1. MnCoNi2 in Pmmm, -1% uniaxial strain along [100]: MEAM (force field) average volume per atom 11.3 Å3/atom
2. In5P4As in R3m, +1.5% biaxial strain in the (0001) plane: PBE+D3 E(ε) − E(0) 4.569 meV per atom, average in-plane stress (σ$_{xx}$ + σ$_{yy}$)/2 (tensile > 0) 1.784 GPa
3. LiCa2ReO6 in Fm-3m: MACE-MPA-0 (machine-learned potential) ΔE$_f$ -2.38 eV per atom
4. LaB$_6$ in Pm$\bar{3}$m: GGA-PBEsol average volume per atom 10.1 Å3/atom [lab value: volume = 10.26 Å³/atom (diffraction)]
5. W$_3$MoS$_7$Te, two-dimensional crystal, in-plane strain: +2.4%, biaxial: HSE06@PBE (remark: doubtful) IP 5.33 eV
6. CaIrO$_2$S in P4/mmm: MACE-MPA-0 (machine-learned potential) (remark: without LO-TO splitting) highest-frequency Γ mode without LO–TO splitting 717 cm⁻¹
7. GeSiCSn in P3m1: rVV10 ΔE$_f$ 0.45 eV per atom
8. In$_2$GaAlP$_4$ in R3m: GGA-PBEsol average volume per atom 22.8 Å3/atom
9. B1 InN, initial structure: rock salt: GFN1-xTB (tight binding) average volume per atom 14.3 Å3/atom [lab value: InN (P63mc): volume = 15.39 Å³/atom (diffraction)]
10. WMoS3Se in P3m1, -3% biaxial strain in the (0001) plane: GLLB-SC calculated band gap 1.27 eV
11. Sc$_2$InGaO$_6$ in P$\bar{3}$m1, +1.5% strain along the [0001] axis, no transverse cell relaxation: SevenNet-l3i5 (machine-learned potential) E(ε) − E(0) 2.151 meV per atom, applied uniaxial stress (σ > 0 for tension) 3.602 GPa
12. TaS$_2$, two-dimensional crystal: PW91 N(E) within ~0.2 eV of E$_F$ 0.739 states/eV per atom
13. Ba$_2$HfReO$_6$ in P4/mmm, strained +2.25% in shear between [110] and [001]: DFT-LDA N(E) within ~0.2 eV of E$_F$ 0.238 states/eV per atom, E(ε) − E(0) 1.844 meV per atom, shear stress component 1.973 GPa
14. HfTiGe$_2$ in Pmmn: r²SCAN N(E) within ~0.4 eV of E$_F$ 0.434 states/eV per atom
15. CuAu-I ordered InGaAs$_2$ in P$\bar{4}$m2, -1.5% biaxial strain parallel to (001): revPBE (remark: without LO-TO splitting) highest-frequency Γ mode without LO–TO splitting 232 cm⁻¹
16. Mg$_4$SeTe$_3$ in P3m1, -1.5% biaxial strain parallel to (0001): HSE06@PBE calculated E$_g$^dir 2.832 eV
17. Na$_4$HgTl$_3$ in P$\bar{4}$m2: PET-OMAD-S (machine-learned potential) (remark: without LO-TO splitting) highest-frequency Γ mode without LO–TO splitting 176 cm⁻¹
18. Ge$_2$Sc$_2$S$_2$Te$_3$ in Cm: r²SCAN density 4.775 g/cc, average nearest-neighbor distance ⟨d$_{NN}$⟩ 2.621 angstrom, lattice parameter a 12.80 angstrom, b 5.721 angstrom, lattice constant c 9.037 angstrom, β angle of the conventional unit cell 134.2 degrees
19. Sc2InAlN4 in P2/m, -1% biaxial strain in the (010) plane: PET-OMAD-S (machine-learned potential) E(ε) − E(0) 3.013 meV per atom, average in-plane stress (σ$_{xx}$ + σ$_{yy}$)/2 (tensile > 0) -4.482 GPa
20. BaCrO$_2$ in P4/mmm, -3% biaxial strain parallel to (001), zero out-of-plane strain: PET-OMat-S (machine-learned potential) E(ε) − E(0) 27.83 meV per atom, average in-plane stress (σ$_{xx}$ + σ$_{yy}$)/2 (tensile > 0) -9.735 GPa
21. Au$_2$Ge$_2$Se$_5$ in P$\bar{3}$m1: LDA (VWN) (remark: doubtful) N(E) within ~0.2 eV of E$_F$ 0.470 states/eV per atom
22. Zr$_3$CN$_2$ in C2/m, uniaxial [100] strain of +3%: GGA-PBE longest C bond length in the first coordination shell 2.363 angstrom, average strain perpendicular to the loading direction -0.670 %
23. Mg$_6$ZnO$_7$ in C2/m: GGA-PBEsol average volume per atom 9.4 Å3/atom
24. ScAuGe in P4/nmm: GGA-PBE N(E) within ~0.4 eV of E$_F$ 0.504 states/eV per atom, energy difference ΔE with respect to the F$\bar{4}$3m ordered configuration 324.1 meV per atom